Calculated properties

Compound & Symmetry & System & expt. & Method & Remark & Result \\
\hline
CoAu4Cu3 & Pmmm & - & - & r2SCAN meta-GGA & - & heat of formation 0.0 eV/atom \\
zirconium disulfide (ZrS$_2$) & R$\bar{3}$m & - & ZrS2 (1T octahedral layered, P-3m1): band gap 1.68 eV & DFT-LDA & - & computed bandgap energy 0.8 eV \\
Ba1 Cr2 O5 & Pmmn & +1.5% [001] uniaxial strain & - & PBEsol+DMFT & - & computed bandgap energy 0.6 eV \\
Al3 O14 Sb1 Si2 Sr3 & P321 & +0.75% biaxial strain parallel to (0001) & - & MACE-MPA-0 (machine-learned potential) & - & atomic volume 13 A^3/atom \\
Fe1 Mo1 & P4/nmm & - & - & r2SCAN meta-GGA & not the ground state & DOS near E$_F$ (about ±0.2 eV) 0.644 states/eV per atom; average Fermi velocity 3.956 10⁵ m/s; spin polarization P close to the Fermi level 13.82 %; maximum site-projected spin moment 2.695 μB \\
ordered Ba$_{0.5}$Ca$_{0.5}$Y$_2$O$_4$ & F$\bar{4}$3m & - & - & HSE06 hybrid DFT & - & K$_0$ 115 GPa \\
ditantalum silicide (Ta$_2$Si) & I4/mcm & +1.6% [110] uniaxial strain & - & vdW-DF3-opt1 & - & DOS near E$_F$ (about ±0.2 eV) 0.580 states/eV per atom; E(ε) − E(0) 3.523 meV per atom; longitudinal stress in uniaxial tension (+) or compression (−) 4.537 GPa \\
Ba1 Ge3 O4 & P$\bar{6}$2c & biaxially strained by +2.4% in the (10$\bar{1}$0) plane, cell otherwise fixed & - & r2SCAN meta-GGA & - & electron effective mass m* 0.47 m0 \\
Ca2 Lu1 P3 Pt7 & I$\bar{4}$m2 & - & - & DFT (PBEsol) & - & heat of formation -1.1 eV/atom \\
orthorhombic lead chloride & - & +1.5% shear, axes [010] and [100] & unstrained PbCl2 (orthorhombic, Pnma): band gap 4.88 eV (298 K) & GW (G0W0 from HSE06) & - & computed direct band gap 5.813 eV \\
Co4 Ge1 La2 Sb3 & P$\bar{4}$m2 & - & - & revTPSS & - & magnetization M 0.2 μ_B/atom \\
Al1 C1 Co1 Fe2 & P4/mmm & - & - & rev-vdW-DF2+SOC & - & DOS near E$_F$ (about ±0.2 eV) 0.964 states/eV per atom; maximum site-projected spin moment 0.751 μB; magnitude of the largest atomic orbital magnetic moment 0.010 μB \\
Au1 Ni8 Pt1 V2 & P$\bar{4}$m2 & - & - & WC & - & DOS near E$_F$ (about ±0.4 eV) 1.042 states/eV per atom \\
Cd1 Fe1 Ir2 & Fm$\bar{3}$m & - & - & HSE06 hybrid DFT & - & magnetization M 1.1 μ_B/atom \\
ordered ZrTa$_{0.5}$Nb$_{0.5}$Ge & Immm & +2.4% biaxial strain parallel to (001) & - & r2SCAN meta-GGA & doubtful: the average over energy may be far from the value at the Fermi level itself, and can even change the other way & DOS near E$_F$ (about ±0.2 eV) 0.474 states/eV per atom \\
Ni2AlIn & Pmma & - & - & r2SCAN meta-GGA & - & atomic volume 15 A^3/atom \\